Simulation summary

At the DFT (r2SCAN) level, Al₁₃Hf₂Mg₂Sc₃ [P4/mmm, No. 123] shows a ΔEf of -0.41 eV atom⁻¹.

According to DFT (r2SCAN), Al₂LiNaO₄ [R3̄m, No. 166] has a ΔEf of -2.87 eV atom⁻¹.

At the DFT (r2SCAN) level, AuPt₇RhOs [Pm, No. 6] shows a ΔEf of 0.07 eV atom⁻¹.

As measured, Li2S (Fm-3m) has a formation enthalpy of -440 kJ/mol (298 K, thermochemical tables). According to r2SCAN+rVV10, antifluorite Li₂S has a ΔEf of -1.51 eV atom⁻¹.